Calculated properties

crystal; space group; system; theory; remark; average volume per atom [Å³ per atom]; experimental value
ordered SnSe0.8Te0.2; Immm, #71; -; r²SCAN; -; 28.3; -
HfSbTe4; P-3m1; C2/m order with 0% unlike pairs; rev-vdW-DF2; -; 31.5; -
Rh5Co; P-3m1; -; HSE06; doubtful; 13.4; -
B1 Y1; Cmcm, #63; -; rMS-RPBEl; -; 18.6; -
ordered Na0.5Li0.5BC; P-6m2, #187; -; CHGNet 0.3.0 (machine-learned potential); -; 8.7; -
W; Pm-3n; -1% uniaxial strain along [110]; PBEsol; -; 15.9; unstrained W (Pm-3n): volume 16.42 Å³/atom (diffraction)
Zn2SnSiSb4; I-4; -; PBEsol; -; 29.1; -
Ag1 Ni1 Pt4; P4/mmm, #123; opposite spins on successive (110) layers; r²SCAN; -; 14.9; -
In1 O4 W1; P-3m1, #164; -; r²SCAN; -; 18.3; -
Al3 Zn3 Zr2; Pmmm, #47; -; GAM; -; 16.8; -
In2 Ir2 Ni1 Si1 Ti3; Ama2, #40; -; SevenNet-0 (machine-learned potential); -; 16.0; -
Cr1 Rb1 Se2; R-3m, #166; FM configuration; optPBE-vdW; -; 25.3; -
Pd1 Sc2 Zr1; P4/mmm, #123; -; PBEsol; -; 19.9; -
NaCl-type CdTe; -; -; PBEsol; -; 27.1; CdTe (F-43m): volume 34.01 Å³/atom (diffraction)
Au6 Bi1 In5; R32, #155; -; r²SCAN; -; 22.9; -
Ru1 Y1 Zn4; F-43m, #216; -; HISS+SOC; -; 15.5; -
Co2 Ni5 Pd1 Pt1; P1, #1; -; r²SCAN; -; 11.7; -
Ba1 Cd2; P6/mmm, #191; -; r²SCAN; doubtful: it relaxed to a cell whose proportions differ from the given one's by over 8%; 33.7; -
C4 Mo1 Si1 W2; P3m1, #156; P3m1 chemical order, 20% hetero-pairs; PBEsol; -; 12.0; -
Co1 Si1 Ti1; Pnma, #62; under 8 GPa pressure; PBEsol; -; 12.2; -
CoNiAg6; Cmmm; -; PET-OMat-S (machine-learned potential); -; 16.2; -
Cu2ZrTe3; P21/m; -; LDA; -; 24.2; -
Cu3BiTe4; C2/m; -; r²SCAN; -; 25.0; -
Hf1 S2 Se1 Te3 Zr2; P1, #1; Cm chemical order, 44% hetero-pairs; rVV10; -; 28.2; -